First-principles data

Crystal, Space group, System, measured, Theory, Volume [Å³/atom]
InS, R3m, -1.2% biaxial strain in the (0001) plane, unstrained InS (Pnnm): volume 23.29 Å³/atom (diffraction), rev-vdW-DF2, 26.2